Task: estimate the DFT (PBEsol) result for Cu₆SeO₅ [Cm].
Answer: crystallographic density D_x 6.266 g/cc, average nearest-neighbour interatomic distance 1.868 Å, unit-cell edge length a 6.206 Å, b 2.868 Å, unit-cell parameter c 16.10 Å and β angle of the conventional unit cell 92.47 °

Q: What does DFT (r2SCAN) give for ZrSi₂O₆ [C222]?
A: The crystallographic density D_x is 2.635 g/cc, the average nearest-neighbour interatomic distance is 1.652 Å, the unit-cell edge length a is 5.164 Å, the b is 9.908 Å, the unit-cell parameter c is 5.995 Å and the mean bond length between the Zr site and its 4 nearest neighbours is 1.952 Å.

Q: What does DFT (PBEsol) give for PbFe₂ZrO₆ [R3]?
A: The crystallographic density D_x is 7.175 g/cc, the average nearest-neighbour interatomic distance is 2.010 Å, the unit-cell edge length a is 5.386 Å, the unit-cell parameter c is 13.99 Å and the mean bond length between the Zr site and its 6 nearest neighbours is 2.118 Å.

Q: What does DFT (PBEsol) give for TaW₄Ge₃Si₇ [Cm]?
A: The crystallographic density D_x is 10.52 g/cc, the average nearest-neighbour interatomic distance is 2.616 Å, the unit-cell edge length a is 20.02 Å, the b is 4.587 Å, the unit-cell parameter c is 4.605 Å and the β angle of the conventional unit cell is 96.41 °.

Q: What does DFT (PBEsol) give for NaCaI₃ [Pnma]?
A: The crystallographic density D_x is 3.834 g/cc, the average nearest-neighbour interatomic distance is 3.068 Å, the unit-cell edge length a is 10.81 Å, the b is 4.501 Å, the unit-cell parameter c is 15.81 Å and the mean bond length between the Na site and its 8 nearest neighbours is 3.611 Å.

Task: estimate the DFT (PBEsol) result for C₂SiN₄ [Imma].
Answer: crystallographic density D_x 3.680 g/cc, average nearest-neighbour interatomic distance 1.522 Å, unit-cell edge length a 4.799 Å, b 5.320 Å, unit-cell parameter c 7.643 Å and d_avg (C site to first-shell neighbours) 1.721 Å

Q: What does r2SCAN+rVV10 give for NbHfSTe₃ [P3m1]?
A: The crystallographic density D_x is 7.048 g/cc, the average nearest-neighbour interatomic distance is 2.735 Å, the unit-cell edge length a is 3.700 Å, the unit-cell parameter c is 13.64 Å and the mean bond length between the Hf site and its 6 nearest neighbours is 2.725 Å.

Measurements on La2O3 (Ia-3) find a density of 5.898 g/cm³ (cubic) and a = 11.309 Å (cubic, powder, 298 K, minority phase in V-Fe-Ti-Cr-La alloy, 5 at% La, XRD Rietveld refinement).
Task: estimate the DFT (PBEsol) result for cubic lanthana.
Answer: crystallographic density D_x 6.038 g/cc, average nearest-neighbour interatomic distance 2.397 Å, unit-cell edge length a 11.28 Å and mean bond length between the La site and its 6 nearest neighbours 2.424 Å

Q: What does DFT (PBEsol) give for PbSi3Ge4 [Pmm2]?
A: The crystallographic density D_x is 5.182 g/cc, the average nearest-neighbour interatomic distance is 2.433 Å, the unit-cell edge length a is 4.019 Å, the b is 8.081 Å, the unit-cell parameter c is 5.743 Å and the mean bond length between the Pb site and its 4 nearest neighbours is 2.664 Å.

Q: What does rev-vdW-DF2 give for In₄NI [P3m1]?
A: The crystallographic density D_x is 6.744 g/cc, the average nearest-neighbour interatomic distance is 2.849 Å, the unit-cell edge length a is 3.634 Å, the unit-cell parameter c is 25.85 Å and the d_avg (In site to first-shell neighbours) is 2.999 Å.

Q: What does DFT (PBEsol) give for SnSi₂O₆ [C2]?
A: The crystallographic density D_x is 3.538 g/cc, the average nearest-neighbour interatomic distance is 1.659 Å, the unit-cell edge length a is 9.201 Å, the b is 4.864 Å, the unit-cell parameter c is 5.682 Å and the β angle of the conventional unit cell is 90.77 °.

Measurements on GaP (zincblende, F-43m) find a density of 4.13 g/cm³ (300 K).
Task: estimate the DFT (LDA) result for gallium phosphide [P6₃/mmc].
Answer: crystallographic density D_x 5.144 g/cc, average nearest-neighbour interatomic distance 2.534 Å, unit-cell edge length a 3.533 Å, unit-cell parameter c 6.016 Å and min. NN distance for Ga 2.534 Å

Task: estimate the DFT (PBE) result for AgS [Pnma].
Answer: crystallographic density D_x 5.300 g/cc, average nearest-neighbour interatomic distance 2.347 Å, unit-cell edge length a 20.51 Å, b 7.570 Å, unit-cell parameter c 4.518 Å and d_avg (S site to first-shell neighbours) 2.639 Å

Task: estimate the rev-vdW-DF2 result for GeSc₄Te₇ [P-3m1].
Answer: crystallographic density D_x 5.434 g/cc, average nearest-neighbour interatomic distance 2.888 Å, unit-cell edge length a 4.128 Å, unit-cell parameter c 23.72 Å and mean bond length between the Sc site and its 6 nearest neighbours 2.942 Å

Task: estimate the rev-vdW-DF2 result for Ge₂BiGaS₅ [P3m1].
Answer: crystallographic density D_x 5.079 g/cc, average nearest-neighbour interatomic distance 2.625 Å, unit-cell edge length a 3.800 Å, unit-cell parameter c 15.27 Å and d_avg (S site to first-shell neighbours) 2.698 Å

Q: What does DFT (PBEsol) give for InGa₃B₂Sb₆ [P3m1]?
A: The crystallographic density D_x is 5.803 g/cc, the average nearest-neighbour interatomic distance is 2.479 Å, the unit-cell edge length a is 4.124 Å, the unit-cell parameter c is 20.91 Å and the d_avg (Sb site to first-shell neighbours) is 2.532 Å.

Task: estimate the rev-vdW-DF2 result for Sn4C3Ge [P3m1].
Answer: crystallographic density D_x 6.374 g/cc, average nearest-neighbour interatomic distance 2.258 Å, unit-cell edge length a 3.713 Å, unit-cell parameter c 12.73 Å and d_avg (Sn site to first-shell neighbours) 2.241 Å

Q: What does PBE+D3(BJ) give for ReWS₂Se₂ [P-6m2]?
A: The crystallographic density D_x is 8.781 g/cc, the average nearest-neighbour interatomic distance is 2.460 Å, the unit-cell edge length a is 3.260 Å, the unit-cell parameter c is 12.17 Å and the mean bond length between the Re site and its 6 nearest neighbours is 2.390 Å.

Experiment gives ZnS (P63mc) a = 3.82, c = 12.48 Å (4H). Experiment gives ZnS (wurtzite, P63mc) a density of 4.0859 g/cm³ (298 K, X-ray diffraction).
Q: What does DFT (PBE) give for 4H-zinc sulphide [P6₃mc] (relaxed from P63mc polymorph 1)?
A: The crystallographic density D_x is 4.018 g/cc, the average nearest-neighbour interatomic distance is 2.355 Å, the unit-cell edge length a is 3.845 Å, the unit-cell parameter c is 12.58 Å and the min. NN distance for Zn is 2.355 Å.

Task: estimate the DFT (PBE) result for HfMoN₂ [P-6m2].
Answer: crystallographic density D_x 11.54 g/cc, average nearest-neighbour interatomic distance 2.202 Å, unit-cell edge length a 3.006 Å, unit-cell parameter c 5.563 Å and mean bond length between the Mo site and its 6 nearest neighbours 2.180 Å

In the lab, GaRu (Pm-3m) shows a = 3.01 Å (diffraction).
Task: estimate the DFT (PBEsol) result for B2 GaRu [Pm-3m].
Answer: crystallographic density D_x 10.57 g/cc, average nearest-neighbour interatomic distance 2.593 Å, unit-cell edge length a 2.994 Å and mean bond length between the Ga site and its 8 nearest neighbours 2.593 Å

As measured, Sb2Se3 (orthorhombic, Pnma) has a density of 5.81 g/cm³ (298 K).
Task: estimate the DFT (PBEsol) result for antimony triselenide [P6₁].
Answer: crystallographic density D_x 5.276 g/cc, average nearest-neighbour interatomic distance 2.619 Å, unit-cell edge length a 7.635 Å, unit-cell parameter c 17.97 Å and d_avg (Sb site to first-shell neighbours) 2.805 Å

Q: What does DFT (PBEsol) give for CoCuAl [I4mm]?
A: The crystallographic density D_x is 7.174 g/cc, the average nearest-neighbour interatomic distance is 2.430 Å, the unit-cell edge length a is 2.837 Å, the unit-cell parameter c is 8.595 Å and the mean bond length between the Co site and its 14 nearest neighbours is 2.621 Å.

Task: estimate the DFT (PBE) result for Hf2N2O [Imm2].
Answer: crystallographic density D_x 6.503 g/cc, average nearest-neighbour interatomic distance 1.989 Å, unit-cell edge length a 3.534 Å, b 10.65 Å, unit-cell parameter c 5.438 Å and mean bond length between the Hf site and its 4 nearest neighbours 2.030 Å

Task: estimate the DFT (PBEsol) result for GaBAs₂ [F-43m].
Answer: crystallographic density D_x 5.294 g/cc, average nearest-neighbour interatomic distance 2.197 Å, unit-cell edge length a 10.50 Å and mean bond length between the B site and its 4 nearest neighbours 2.185 Å

Task: estimate the PBE+D3(BJ) result for Nb₂SSe₃ [P3m1].
Answer: crystallographic density D_x 6.121 g/cc, average nearest-neighbour interatomic distance 2.549 Å, unit-cell edge length a 3.391 Å, unit-cell parameter c 12.39 Å and mean bond length between the Nb site and its 6 nearest neighbours 2.561 Å

As measured, CdGa2S4 (I-4) has a density of 4.03 g/cm³ (defect chalcopyrite) and a = 5.577, c = 10.08 Å (defect chalcopyrite, 298 K).
Q: What does DFT (PBE) give for defect chalcopyrite cadmium thiogallate?
A: The crystallographic density D_x is 3.831 g/cc, the average nearest-neighbour interatomic distance is 2.346 Å, the unit-cell edge length a is 5.640 Å and the mean bond length between the S site and its 3 nearest neighbours is 2.396 Å.

In the lab, CoSi (B20, P213) shows a density of 6.5 g/cm³.
Task: estimate the DFT (PBE) result for CsCl-type cobalt monosilicide [Pm-3m].
Answer: crystallographic density D_x 6.698 g/cc, average nearest-neighbour interatomic distance 2.411 Å, unit-cell edge length a 2.784 Å and mean bond length between the Co site and its 8 nearest neighbours 2.411 Å

Q: What does DFT (PBE) give for Ge₂ZrHfO₆ [P4/mmm]?
A: The crystallographic density D_x is 6.095 g/cc, the average nearest-neighbour interatomic distance is 2.221 Å, the unit-cell edge length a is 4.113 Å, the unit-cell parameter c is 8.229 Å and the mean bond length between the Hf site and its 6 nearest neighbours is 2.052 Å.

In experiments on LaTiO3 (Pnma), a = 5.607, b = 7.918, c = 5.625 Å (orthorhombic GdFeO3-type perovskite, 298 K, Pnma setting, diffraction, on the paper's own axes).
Task: estimate the DFT (LDA) result for orthorhombic lanthanum titanium trioxide [Pnma].
Answer: crystallographic density D_x 6.636 g/cc, average nearest-neighbour interatomic distance 2.070 Å, unit-cell edge length a 5.524 Å, b 7.774 Å, unit-cell parameter c 5.472 Å and mean bond length between the Ti site and its 6 nearest neighbours 1.978 Å

In experiments on WN (P-6m2), the density is 15940 kg/m³ (hexagonal) and a = 2.893, c = 2.826 Å (simple hexagonal, 298 K).
Task: estimate the DFT (PBEsol) result for δ-tungsten mononitride [P-6m2].
Answer: crystallographic density D_x 16.26 g/cc, average nearest-neighbour interatomic distance 2.185 Å, unit-cell edge length a 2.845 Å, unit-cell parameter c 2.882 Å and mean bond length between the W site and its 6 nearest neighbours 2.185 Å

In the lab, unstrained AlSb (F-43m) shows a density of 4.26 g/cm³ (300 K).
Q: What does DFT (PBEsol) give for aluminum antimonide (biaxially strained by -0.8% in the (001) plane)?
A: The crystallographic density D_x is 4.262 g/cc, the average nearest-neighbour interatomic distance is 2.660 Å, the shortest Al–neighbor distance in the first coordination shell is 2.660 Å, the longest Al–neighbour distance in the first coordination sphere is 2.660 Å and the lattice strain perpendicular to the (001) planes is 0.796 %.